Computed values

Crystal  lab value  Theory  Average volume per atom [A^3/atom]
perovskite SmCrO3  SmCrO3 (Pm-3m): volume 11.50 Å³/atom (diffraction)  r2SCAN+U  11.3